DFT results

compound  space group  system  functional  result  experiment
monoclinic Au1 Cl3  #14  -  HSE06+D3  calculated direct gap Eg,dir 2.706 eV  -
orthorhombic Cd1 Hg1 Mg1 S3  #20  -  WC  calculated direct gap Eg,dir 0.965 eV  -
rhombohedral Bi1 Cl6 Tl1  #166  -  evGW@r2SCAN  calculated direct gap Eg,dir 3.780 eV  -
tetragonal Ga2 In1 N5 Y2  #107  -  r2SCAN+rVV10  calculated direct gap Eg,dir 0.900 eV  -
monoclinic C6H8N2  #14  at 1.5 gigapascals  evGW0@r2SCAN  calculated direct gap Eg,dir 5.638 eV  -
Mg2SnO4  C2/m  +1.5% uniaxial strain along [100], other dimensions held  LDA  calculated direct gap Eg,dir 2.561 eV  -
monoclinic O6 Si2 Ti1  #5  +3.6% strain along the [010] axis, no transverse cell relaxation  rSCAN  calculated direct gap Eg,dir 4.968 eV  -
tetragonal Cd2 Hg1 Mg1 S4  #121  -  r2SCAN+D3(BJ)  calculated direct gap Eg,dir 1.610 eV  -
tetragonal Mg2 N4 Si1 Sn1  #121  +0.5% uniaxial strain parallel to [001]  LAK  calculated direct gap Eg,dir 2.631 eV  -
Sr3ZnO4  Amm2  on the lattice of Ba3ZnO4  PBEsol  calculated direct gap Eg,dir 1.625 eV  -
monoclinic Be3 Cd5 S7 Te1  #8  -  M11  calculated direct gap Eg,dir 7.008 eV; median optical transition energy 11.83 eV  -
In3Ga3Sb5As  Pm  -  HSE06  calculated direct gap Eg,dir 0.392 eV; hole conductivity effective mass (directional harmonic mean) 0.076 m_0  -
monoclinic Bi2 O10 Te3  #15  (001)-plane biaxial strain: -1.5%  HSE06  calculated direct gap Eg,dir 4.038 eV  -
TeO2  Ima2  -  HSE06  calculated direct gap Eg,dir 4.121 eV  TeO2 (alpha-TeO2 (paratellurite), P41212): smallest direct gap 3.79 eV (powder, diffuse reflectance spectroscopy)
monoclinic Mo1 O8 W1 Zr1  #8  at 3 gigapascals  HSE06  calculated direct gap Eg,dir 4.572 eV  -
powellite (CaMoO4)  -  -  LDA  calculated direct gap Eg,dir 3.267 eV  band gap 3.87 eV (powder, optical band gap)
LaAuSe2  Pc  -  r2SCAN  calculated direct gap Eg,dir 2.200 eV  -
monoclinic Cl1 Ga1 N1  #12  -  r2SCAN0  calculated direct gap Eg,dir 4.765 eV  -
orthorhombic Cl1 N1 O1  #62  -  DSH  calculated direct gap Eg,dir 3.181 eV  -
trigonal Al3 Ga2 In1 P6  #156  -  SOGGA11-X  calculated direct gap Eg,dir 3.833 eV  -
orthorhombic Ba2 Cd1 S3  #62  shear strain of +5.4% between the [100] and [001] directions  rev-vdW-DF2  calculated direct gap Eg,dir 1.882 eV  -
rhombohedral Hf2 Se6 Zr1  #148  -  GW (G0W0@HSE06)  calculated direct gap Eg,dir 2.135 eV  -
monoclinic Br3 Cl1 I2 Ti2  #6  -  r2SCAN+D3(BJ)  calculated direct gap Eg,dir 0.393 eV  -
rhombohedral F6 Hg1 Pt1  #148  -1.6% uniaxial strain parallel to [0001]  GLLB-SC  calculated direct gap Eg,dir 3.262 eV  -